How well do first-principles methods describe YbCu (Pnma)?

### Volume
| source | value | notes |
|---|---|---|
| experiment | 23.26 Å³/atom | diffraction |
| experiment | 23.21 Å³/atom | diffraction |
| r2SCAN | 21.53 Å³/atom | calculated |
| r2SCAN+rVV10 | 21.06 Å³/atom | calculated |